{"compound": "InAlSb2", "space_group": "P3m1", "system": "neutral Al-on-In antisite, 36-atom cell, from the pure elements", "method": "DFT-LDA", "remark": "doubtful: it includes the strain energy of another functional's geometry", "formation energy E_f [eV]": -0.1}
{"compound": "CdMgCl4", "space_group": "C2/m", "method": "PBEsol+D3(BJ)", "average electron effective mass [mₑ]": 0.43}
{"compound": "T2-phase NaNbO3", "experimental value": "NaNbO3 (Pbcm): optical gap 3.5 eV (at an unstated temperature, by electron energy-loss spectroscopy, on a polycrystal)", "method": "HSE", "calculated band-gap energy [eV]": 2.9}
{"compound": "Cu2ReBr6", "space_group": "R-3, no. 148", "method": "rev-vdW-DF2", "volume [Å³ per atom]": 25}
{"compound": "Ti2HfCN2(010)", "space_group": "Imm2, no. 44", "system": "6.5 Å film", "method": "GGA-PBEsol", "near-Fermi-level density of states (DOS, window half-width ≈ 0.2 eV) [states/eV per atom]": 0.349}
{"compound": "BaAl4", "space_group": "I4/mmm, no. 139", "system": "zinc substitutional on aluminum (Zn_Al) (5-fold site), 1 in 20", "method": "GGA-PBEsol", "near-Fermi-level density of states (DOS, window half-width ≈ 0.4 eV) [states/eV per atom]": 0.277}
{"compound": "Cu2NiSn", "space_group": "Cmcm, no. 63", "experimental value": "Cu2NiSn (alloy, Fm-3m): formation enthalpy -56.39 kJ/mol (298 K, tin solution drop calorimetry)", "method": "GGA-PBE", "ΔH_f [eV atom⁻¹]": -0.1}
{"compound": "ordered InSbTe0.5Se2.5", "system": "two-dimensional (2D) nanosheet", "method": "GGA-PBEsol", "remark": "doubtful", "valence band maximum below the vacuum level [eV]": 5.7}
{"compound": "GeSb2S2Te2", "space_group": "R3m, no. 160", "method": "rev-vdW-DF2", "ΔH_f [eV atom⁻¹]": -0.2}
{"compound": "paraguanajuatite (Bi2Se3)", "system": "two-dimensional (2D) nanosheet, 2 layers", "experimental value": "Bi2Se3 (tetradymite-type, 6 quintuple layers, R-3m): optical gap 0.5 eV (few layers, film, 6 layers, optical absorption)", "method": "PBE+D3", "calculated lowest direct band-gap energy E_dir [eV]": 0.551}
{"compound": "chalcopyrite AgInTe2(110)", "system": "4.6 Å film", "method": "r²SCAN", "electron affinity χ [eV]": 3.8}
{"compound": "ordered In0.5Ga0.5Se", "system": "cadmium substitutional on indium (Cd_In) in a sheet, 1 in 9", "method": "SevenNet-0 (machine-learned potential)", "substitutional energy [eV]": 0.6}
{"compound": "WMoN", "space_group": "Imma", "system": "(110) surface, 4.5 Å film", "method": "GGA-PBE", "near-Fermi-level density of states (DOS, window half-width ≈ 0.2 eV) [states/eV per atom]": 0.918}
{"compound": "scheelite-type PbWO4", "space_group": "I41/a", "system": "(001) surface, 6.0 Å film", "method": "GGA-PBEsol", "valence band maximum below the vacuum level [eV]": 7.2}
{"compound": "InTe-II(001)", "system": "12.6 Å film", "method": "GGA-PBE", "work function Φ [eV]": 4.4}
{"compound": "Al3BN4", "space_group": "Cmc21, no. 36", "system": "neutral copper at an interstitial site (Cu_i), 32-atom cell, from the pure elements", "method": "DFT-LDA", "remark": "doubtful: it includes the strain energy of another functional's geometry", "formation energy E_f [eV]": 6.0}
{"compound": "VIr3", "space_group": "I4/mmm, no. 139", "system": "silver substitutional on iridium (Ag_Ir) (site 2 of 2), 1 in 24", "method": "r²SCAN", "near-Fermi-level density of states (DOS, window half-width ≈ 0.4 eV) [states/eV per atom]": 0.707}
{"compound": "RuIr(0001)", "space_group": "P-3m1, no. 164", "system": "8.6 Å film", "method": "GGA-PBEsol", "near-Fermi-level density of states (DOS, window half-width ≈ 0.2 eV) [states/eV per atom]": 0.914}
{"compound": "ordered GaAs0.5Sb0.5(11-20)", "space_group": "P3m1, no. 156", "system": "8.4 Å film", "method": "GGA-PBE", "electron affinity χ [eV]": 3.8}
{"compound": "Pb3S2Se(10-10)", "space_group": "P-3m1, no. 164", "system": "3.7 Å film", "method": "RPBE", "remark": "doubtful: it includes the strain energy of another functional's geometry", "surface energy per unit area [J m-2]": 0.3}
{"compound": "In3PAs2", "space_group": "P3m1, no. 156", "system": "neutral phosphorus vacancy (V_P), 24-atom cell, from the pure elements", "method": "MACE-MPA-0 (machine-learned potential)", "formation energy E_f [eV]": 1.8}
{"compound": "MgI2O6", "space_group": "P3, no. 143", "method": "revTPSS", "calculated lowest direct band-gap energy E_dir [eV]": 3.198}
{"compound": "GeSb2SeTe3", "space_group": "R3m, no. 160", "system": "two-dimensional (2D) nanosheet, 1 layer", "method": "HSEsol", "remark": "doubtful", "electron affinity χ [eV]": 4.2}
{"compound": "M'-type YTaO4", "experimental value": "optical gap 5.1 eV (at an unstated temperature, from absorption and luminescence, on a powder)", "method": "DFT-LDA", "calculated width of the largest electronic gap close to E_F [eV]": 3.864, "calculated gap between the highest occupied and lowest unoccupied levels [eV]": 3.864}